| crystal | symmetry | case | method | volume [Å3/atom] | observed |
|---|---|---|---|---|---|
| UCo2Ge2 | C2/m | - | DFT-r2SCAN | 15.7 | UCo2Ge2 (I4/mmm): volume = 15.81 Å³/atom (diffraction) |
| CaLu2HfO6 | Pc | non-spin-polarized | DFT-r2SCAN | 12.9 | - |
| VNiBe | Pnma | - | DFT-r2SCAN | 10.4 | - |
| MnTeBr6 | R3 | - | r2SCAN+U+rVV10 | 30.9 | - |